Li2SeO4 (R-3): theory against experiment

Formation energy: calculated: r2SCAN meta-GGA -1.569 eV/atom | measured: -1127.7 kJ/mol, or -1.6697 eV/atom (formation enthalpy, single crystal, 298.15 K, solution calorimetry)
Volume: calculated: r2SCAN meta-GGA 12.46 Å³/atom | measured: 12.41 Å³/atom (diffraction)